First-principles data

ordered Ga0.75Al0.25P0.25As0.75 (Pmm2, orthorhombic), -1.5% uniaxial strain along [010]
functional: DFT-r2SCAN
cell parameter a: 3.976 Å
unit-cell edge length b: 3.916 Å
lattice constant c: 11.28 Å
density: 4.648 g/cc
avg. NN distance rNN: 2.415 Å
shortest As–X distance (X in the first shell): 2.432 Å

ordered In0.8Al0.2As0.6Sb0.4 (R3m, rhombohedral), -1.5% biaxial strain in the (0001) plane
functional: AM05
density of states within about 0.2 eV of the Fermi energy: 0.039 states/eV per atom

ordered Mg0.75Zn0.25Se (P-43m, cubic)
functional: AM05
atomic volume: 25.4 Å^3/atom

Al4P3Sb (Pmm2)
functional: DFT-PBEsol
maximum zone-centre phonon frequency ω_max of the modelled cell: 428.2 cm-1

hafnium silicide Hf3Si2 (P4/mbm, tetragonal)
functional: vdW-DF-cx
atomic volume: 17.7 Å^3/atom

wurtzite MgSe (P63mc), -3% biaxial strain in the (10-10) plane
functional: DFT-PBEsol
frequency of the lowest Γ-point optical mode (negative values denote imaginary frequencies): 50.78 cm-1

baddeleyite-type scandium oxide fluoride
functional: DD-RSH-CAM+SOC
calculated energy band gap: 8.59 eV

Ti2Ni5Pd intermetallic (I4/mmm, tetragonal)
functional: DFT-PBEsol
polycrystalline longitudinal elastic wave velocity vl: 6.404 km/s
polycrystalline shear wave velocity: 3.504 km/s
Debye temperature ΘD from the average sound velocity: 510.0 K

ordered Cd0.6Hg0.4Se (R3m, rhombohedral), -0.5% biaxial strain in the (10-10) plane
functional: CAM-B3LYP+SOC
calculated energy band gap: 2.74 eV

BaAl2Te2Se2 (Pnc2)
functional: DFT-HSE06
calculated energy band gap: 3.10 eV

vanadium(II) selenide (VSe) (P6_3/mmc, hexagonal), +1% uniaxial strain along [0001]
functional: DFT-PBEsol
remark: not the ground state
atomic volume: 16.6 Å^3/atom
experiment: unstrained VSe (P63/mmc): volume = 16.59 Å³/atom (diffraction)

Ca6Te2Se3 (C2/m, monoclinic)
functional: N12-SX
calculated minimum direct band gap: 1.085 eV

silver vanadium selenide Ag3VSe4 (P-43m, cubic)
functional: DFT-HSE06
calculated energy band gap: 1.60 eV

LaAlPAs (R3m, rhombohedral)
functional: DFT-PBEsol
remark: doubtful
hole effective mass mh* harmonically averaged over directions: 0.995 m0

WZ indium monophosphide, +0.5% uniaxial strain along [1-100]
functional: DFT-HSE06
calculated energy band gap: 1.42 eV
experiment: InP (P63mc): band gap = 1.42 eV (nanostructure, 300 K, photoluminescence)

calcium zinc bromide CaZnBr2 (R-3m, rhombohedral)
functional: PET-OMat-S (machine-learned potential)
G_VRH: 2.47 GPa
Hill-averaged Young's modulus: 6.27 GPa
stiffness matrix element C11: 20.44 GPa
stiffness matrix element C12: 4.41 GPa
stiffness matrix element C13: 1.05 GPa
stiffness matrix element C33: 3.05 GPa